In experiments on Ca12Al14O33 (I-43d), the formation enthalpy is -19414 kJ/mol (298 K). Ca₁₂Al₁₄O₃₃ in I-4, tetragonal was studied in PBEsol, where its enthalpy of formation equals -3.07 eV per atom.

Experiment gives Na2ZnSn2S6 (Fdd2) a band gap of 2.71 eV (orthorhombic). Within HSE06, Na2ZnSn2S6 in Fdd2 (on the r2SCAN+rVV10 structure) is found to have a calculated smallest direct gap of 2.83 eV.

In the lab, ZnO (P63mc) shows a zone-centre TO phonon of 414 cm⁻¹ (wurtzite, E1, Raman). ZnO was studied in PBEsol (remark: the highest polar mode's), where its ωTO(Γ) equals 390 1/cm.

In the lab, SmAlO3 (Pnma) shows a bulk modulus of 198 GPa (perovskite, isotropic aggregate). Within LAK, SmAlO₃ perovskite is found to have a B0 of 197 GPa.

Experimentally, InP (F-43m) has a = 5.869 Å (zincblende, table headed low temperature). zinc-blende InP in F-43m was studied in vdW-DF3-opt2, where its lattice parameter along the a axis equals 5.917 angstrom.

Experiment gives Mn2Mo3O8 (P63mc) an ordered moment of 4.2 μB (for Mn, 2 K, neutron powder diffraction). Within optB86b-vdW, Mn2Mo3O8 in P63mc is found to have a μ_spin(Mn) of 3.88 Bohr magnetons and a μ_spin(Mo) of 0.01 Bohr magnetons.

In the lab, FeS2 (Pa-3) shows a refractive index of 3.07. Within PBEsol, pyrite FeS₂ (remark: of the electrons alone, at long wavelengths) is found to have an index of refraction (n) of 4.52 and a refractive index anisotropy (Δn) of 0.000.

In experiments on DyAs (Fm-3m), the volume is 24.14 Å³/atom (diffraction). Within optB88-vdW, B1 DyAs is found to have a mean atomic volume of 24.4 Å3/atom.

Experiment gives CdCl2 (R-3m) a volume of 24.94 Å³/atom (diffraction). Within PBE+D3, CdCl₂ in R-3m, rhombohedral is found to have a mean atomic volume of 25.1 Å3/atom.

Experiment gives Na2Zn3(SeO3)4 (C2/c) a volume of 14.16 Å³/atom (293 K, diffraction). Na2Zn3(SeO3)4 in C2/c was studied in PBE, where its mean atomic volume equals 15.3 Å3/atom.

In experiments on PbBiO2Cl (Cmcm), a = 5.627, b = 12.425, c = 5.575 Å (diffraction, on the paper's own axes). Within PBE0, perite (PbBiO₂Cl) is found to have a lattice parameter along the a axis of 5.646 angstrom, a b-axis length of 12.580 angstrom and a length of lattice vector c of 5.580 angstrom.

VMoO5 in P4/n was studied in r²SCAN (remark: in its own antiferromagnetic order), where its net magnetic moment μ equals 0.00 Bohr magnetons per atom.

Within RPBE, La₂O₂Te in I4/mmm, tetragonal is found to have a calculated VBM–CBM gap of 2.06 eV.

Experimentally, HfB2O5 (P21/c) has a = 4.384, b = 6.905, c = 8.973 Å (X-ray diffraction, on the paper's own axes). Within r²SCAN, HfB₂O₅ in P2₁/c, monoclinic is found to have a lattice parameter along the a axis of 4.384 angstrom, a b-axis length of 6.906 angstrom, a length of lattice vector c of 8.970 angstrom and a β of 90.72 °.

When Fe2B (I4/mcm) is measured, the ordered moment is 1.9 μB (tetragonal CuAl2-type, for Fe). Within BLYP, CuAl2-type Fe₂B is found to have a μ_spin(Fe) of 1.95 Bohr magnetons.

In the lab, Co2MnSi (Fm-3m) shows an ordered moment of 0.75 μB (Heusler, for Co) and an ordered moment of 3.6 μB (L21, for Mn). Heusler Co2MnSi in Fm-3m was studied in PBE+D3, where its μ_spin(Co) equals 1.08 Bohr magnetons and its μ_spin(Mn) equals 2.86 Bohr magnetons.